Calculated properties

HSE06@PBE gives cubic cesium cadmium bromide a computed electronic band gap of 1.7 eV. In experiments on CsCdBr3 (P63/mmc), the optical gap is 4.1 eV (experimental value quoted from earlier work).
PBE+D2 gives the (001) surface of tetragonal ruthenium dioxide (RuO₂) (P4₂/mnm, #136) (t_film = 7.7 Å) a computed electronic band gap of 0.0 eV. As measured, bulk RuO2 (rutile, P42/mnm) has a band gap of 0 eV (metallic, no gap).
DFT-r2SCAN gives the (001) surface of tetragonal AgAl (I4₁/amd, #141) (t_film = 8.4 Å) a computed electronic band gap of 0.0 eV.
GLLB-SC predicts that WMoTe4 (Cm) has a computed electronic band gap of 1.3 eV.
AM05 predicts that WGe2 (I4/mmm) has a computed electronic band gap of 0.0 eV.
DFT-HSE06 gives the (010) surface of brookite titanium dioxide (Pbca, #61) (t_film = 13.8 Å) a computed electronic band gap of 3.8 eV. In the lab, bulk TiO2 (brookite, Pbca) shows a band gap of 3.2 eV (direct).
DFT (LDA) predicts that a two-dimensional structure of orthorhombic WMoSe₂Te₂ (Pmn2₁, #31) (1 monolayer) has a computed electronic band gap of 0.0 eV.
DFT-r2SCAN predicts that HfWO4 (P21) has a computed electronic band gap of 0.0 eV.
PBE+D3 predicts that the (001) surface of low cristobalite (silica) (t_film = 8.8 Å) has a computed electronic band gap of 4.0 eV. Experimentally, bulk SiO2 (amorphous) has a band gap of 8.9 eV (approximate).
DFT (LDA) gives monoclinic Bi₄AsTe₄Cl (C2/m, #12) a computed electronic band gap of 0.0 eV.
HSE06@PBE gives a two-dimensional structure of monoclinic ordered GeSe₀.₅Te₀.₅ (P2₁/m, #11) (2-layer-thick film) (remark: doubtful: the cells may differ in a second way, such as a distortion that only some of them made, so their differences needn't come from the stated change) a computed electronic band gap of 0.7 eV.
DFT (LDA) gives trigonal CuSb₂GaSe₅ (P3m1, #156) a computed electronic band gap of 0.0 eV.